## Ag2 O4 W1 in Pnn2, #34
HSE06+D3 results
remark: the highest of several in any direction
LO phonon at Γ: 938 cm⁻¹

## spinel ZnGa2O4 in Fd-3m
HSEsol results
isotropic shear modulus: 92.1 GPa
isotropic Young's modulus: 241 GPa
isotropic Poisson's ratio: 0.309
elastic constant C11: 289 GPa
elastic constant C12: 171 GPa
elastic constant C13: 171 GPa
experiment: Young's modulus 227 GPa (polycrystal)

## SrO2 in I4/mmm
PBE0 results
calculated least direct gap: 5.35 eV

## Gd5 Si3 in P6_3/mcm, #193
B3LYP results
net magnetic moment: 4.73 μB per atom

## monoclinic NaNiO2
r2SCAN+U results
elastic constant C33: 215 GPa
elastic constant C44: 72.3 GPa
elastic constant C66: 87.4 GPa

## magnetite (Fe3O4) in Fd-3m, #227
DFT (LDA) results
remark: without LO-TO splitting
highest zone-center phonon frequency: 641 cm⁻¹
experiment: highest zone-centre phonon 670 cm⁻¹ (cubic spinel (above Verwey transition), single crystal, 150 K, polarized Raman scattering)

## skutterudite LaRu4Sb12
B3LYP results
volume: 24.8 Å³ per atom

## Lu1 Si1 in Cmcm, #63
revPBE results
volume: 20.4 Å³ per atom

## cubic Laves phase HfMo2
SCAN results
lattice constant a: 7.510 Å
experiment: a = 7.577 Å (diffraction)

## geikielite (MgTiO3) in R-3
revPBE results
remark: the highest polar mode's
TO phonon at Γ: 677 cm⁻¹

## orthorhombic TmFeO3, on the r2SCAN+U structure
DFT-HSE06 results
remark: on the structure from r²SCAN+U
electronic permittivity: 4.93

## chalcopyrite AgInTe2, on the r2SCAN+rVV10 structure
HSE06, changed by as much as spin-orbit coupling changes the semilocal one results
calculated band gap: 0.81 eV
experiment: band gap 0.96 eV

## Ni2HfGa in Fm-3m
MS2 results
net magnetic moment: 0.00 μB per atom

## PtCu3 in Pm-3m, on the r2SCAN structure
RPA results
cohesive energy: 4.01 eV per atom

## P2 Pd3 S8 in P-3m1, #164
DFT (LDA) results
lattice constant a: 6.731 Å
lattice constant c: 7.165 Å
experiment: a = 6.836, c = 7.239 Å (diffraction)

## RDP (RbH2PO4) in I-42d, #122
r2SCAN+rVV10 results
formation energy: -1.99 eV per atom
experiment: formation enthalpy -1569.7 kJ/mol (298 K)

## BIBO (BiB3O6)
vdW-DF-cx results
volume: 11.0 Å³ per atom
experiment: volume 11.13 Å³/atom (diffraction)

## Cl1 O8 Pb2 Se2 V1 in P2_1, #4
r2SCAN+D4 results
formation energy: -1.51 eV per atom

## Ag3PO4 in P-43n
DFT-r2SCAN results
volume: 13.6 Å³ per atom
experiment: volume 13.68 Å³/atom (diffraction)

## Ba3 Cl1 In1 S4 in I4/mcm, #140
r2SCAN0 results
volume: 28.2 Å³ per atom
experiment: volume 27.93 Å³/atom (296 K, diffraction)

## B2 MgAg in Pm-3m, #221
optB88-vdW results
volume: 18.2 Å³ per atom
experiment: volume 18.00 Å³/atom (diffraction)

## cubic CsPbCl3 in Pm-3m, #221
HSEsol results
calculated least direct gap: 2.52 eV

## ordered GaSn0.5Ge0.5S3 in Fdd2, #43
optB88-vdW results
calculated least direct gap: 1.14 eV

## C1 Cr2 Ga1 in P6_3/mmc, #194
rev-vdW-DF2 results
remark: in its own antiferromagnetic order
net magnetic moment: 0.00 μB per atom

## Cu4 O3 in I4_1/amd, #141
DFT-r2SCAN results
calculated least direct gap: 0.72 eV
experiment: Cu4 O3 (paramelaconite, I41/amd): smallest direct gap 1.37 eV (film, 300 K, UV-Vis-NIR transmission and reflectance)

## tolbachite (CuCl2)
DFT (LDA) results
formation energy: -0.67 eV per atom
experiment: formation enthalpy -220.1 kJ/mol (298 K)

## Cl1 O1 Ti1 in Pmmn, #59
optB88-vdW results
volume: 16.3 Å³ per atom
experiment: volume 17.14 Å³/atom (diffraction)

## chromite (FeCr2O4)
BLYP results
net magnetic moment: 0.29 μB per atom
experiment: saturation moment per atom 0.11 μB (spinel)

## rock-salt RbI in Fm-3m, on the r2SCAN+rVV10 structure
G₀W₀@r2SCAN results
calculated band gap: 6.53 eV
experiment: band gap 6.1 eV (rocksalt)

## Cl1 Fe1 O1 in Pmmn, #59
r2SCAN+rVV10, under hydrostatic pressure results
bulk modulus: 31 GPa
experiment: bulk modulus 45 GPa (Cl1 Fe1 O1 type, 6 K, XRD equation of state)

## Cd1 Se4 Sn1 Tl2 in I-42m, #121
PBE0 results
lattice constant a: 8.192 Å
lattice constant c: 6.946 Å
experiment: a = 8.049, c = 6.857 Å (polycrystal, powder X-ray diffraction)

## tetragonal rutile SnO2, on the r2SCAN structure
B3LYP results
calculated band gap: 3.08 eV
experiment: band gap 3.6 eV (300 K, optical)